Calculated properties

At the PBEsol level, Ca1 Ge2 Pd2 (space group I4/mmm, No. 139) shows an energy of formation of -0.75 eV per atom.
According to r2SCAN+rVV10, Fe1 Na1 Se2 (space group I-42d, No. 122) has an energy of formation of -0.73 eV per atom.
At the r2SCAN+U level, Cs1 Fe1 O2 (space group I-42d, No. 122) shows an energy of formation of -1.78 eV per atom.
According to r2SCAN, Al1 Co1 O3 (space group R3c, No. 161) has an energy of formation of -2.31 eV per atom.
According to r2SCAN+rVV10, Nb1 S1 Se1 (space group P-3m1, No. 164) has an energy of formation of -1.12 eV per atom.
At the r2SCAN+rVV10 level, tellurium dioxide (space group P-42_1m, No. 113) shows an energy of formation of -1.09 eV per atom. As measured, TeO2 (P41212) has a formation enthalpy of -322.7 kJ/mol.
At the r2SCAN+rVV10 level, KSbS2 (space group C2/c) shows an energy of formation of -0.87 eV per atom.
At the r2SCAN level, BaGe3 (space group I4/mmm) shows an energy of formation of -0.33 eV per atom.
According to r2SCAN, Ac2 O2 Te1 (space group I4/mmm, No. 139) has an energy of formation of -3.29 eV per atom.
At the r2SCAN level, As1 Na8 Pd3 (space group R-3m, No. 166) shows an energy of formation of -0.20 eV per atom.
At the r2SCAN+rVV10 level, I1 K1 O6 Ti1 (space group P312, No. 149) shows an energy of formation of -1.70 eV per atom.
According to r2SCAN, Ba1 Ni1 Si3 (space group I4mm, No. 107) has an energy of formation of -0.36 eV per atom.